With vdW-DF-cx, we obtain for Ag1 Al1 Mg2 Te4 (space group I4̄2m, tetragonal) (-1.5% (100) biaxial strain) a harmonic average of the effective mass of holes over crystal directions of 0.417 mₑ.

With PBEsol, we obtain for Ba4Pd4Li3CdZn4 (space group R3m) a bulk modulus B of 41 GPa.

With HSE06, we obtain for Cd2 Hg2 S3 Se1 (space group P4/mmm, tetragonal) a computed bandgap of 0.00 eV.

Calculations on Ba1 Hf2 O6 Sr1 (space group R3m, rhombohedral) (lattice fixed to that of BaSrTi₂O₆) with r²SCAN yield an electron effective mass of 0.43 mₑ.

Calculations on Al4 Sb2 Se1 Sn1 (space group I4̄2m, tetragonal) with HSE12s yield an electron effective mass of 0.19 mₑ.

With HSE06, we obtain for CoPd3 (space group R-3m) (at 15 GPa) a computed bandgap of 0.00 eV.

With SG4, we obtain for BiSbO4 (space group Cmmm) an arithmetic mean of the Voigt and Reuss shear moduli of 59.86 GPa, an E_Hill of 158.9 GPa, a Poisson's ratio from the Hill-averaged bulk and shear moduli of 0.328, a longitudinal wave velocity of the polycrystalline aggregate of 5.526 km s⁻¹ and a polycrystalline transverse sound velocity of 2.798 km s⁻¹.

Calculations on C14H14N4O6 (space group P-1) (+2.4% uniaxial strain along [010]) with PET-OMat-S+D3(BJ) (machine-learned potential) yield a cell volume per atom of 8.9 Å³ per atom. Experiment gives unstrained C14H14N4O6 (P-1) a volume of 8.87 Å³/atom (100 K, diffraction).

With MACE-MPA-0+D3(BJ) (machine-learned potential), we obtain for Ba3 Ga3 O14 Sb1 Si2 (space group P321, trigonal) an arithmetic mean of the Voigt and Reuss shear moduli of 44.92 GPa, an E_Hill of 116.6 GPa, a C11 of 141.6 GPa, a C12 of 64.21 GPa, a C13 of 72.57 GPa and a C33 of 170.1 GPa.

Calculations on Bi1 In2 Ni3 (space group P6̄m2, hexagonal) with PBEsol yield a cell volume per atom of 17.6 Å³ per atom.

Calculations on Pd2 Si3 (space group P4̄c2, tetragonal) with PBEsol yield a near-Fermi-level density of states (DOS, window half-width ≈ 0.4 eV) of 0.394 states/eV per atom.

Calculations on Bi2 Hf4 In1 Zr2 (space group Amm2, orthorhombic) with PBEsol yield a lowest q = 0 optical phonon frequency ν_opt (minus sign if imaginary) of 61.34 cm⁻¹.

Calculations on Co1 Mn14 Ru1 (space group P4/mmm, tetragonal) with MACE-MPA-0 (machine-learned potential) yield a C44 of 118.0 GPa, a Poisson's ratio from the Hill-averaged bulk and shear moduli of 0.275, a longitudinal wave velocity of the polycrystalline aggregate of 5.150 km s⁻¹, a polycrystalline transverse sound velocity of 2.868 km s⁻¹ and a Θ_D (elastic) of 422.3 K.

With r2SCAN+D3(BJ), we obtain for C26H16O2 (space group P21/c) (+2% biaxial strain in the (010) plane) a distance from C to its farthest first-shell neighbor of 1.446 Å.

With LDA, we obtain for Ni2 Ru3 (space group Immm, orthorhombic) (remark: doubtful: it includes the strain energy of another functional's geometry) a heat of formation of 0.15 eV per atom.

With PBEsol, we obtain for TiNb3Co7Ag (space group R3m) a density of 9.196 g/cm^3, a mean nearest-neighbor separation of 2.436 Å, a unit cell dimension a of 4.728 Å, a c-axis length of 23.70 Å and a ⟨d_NN⟩ (Ag site, 6-fold coordination) of 2.489 Å.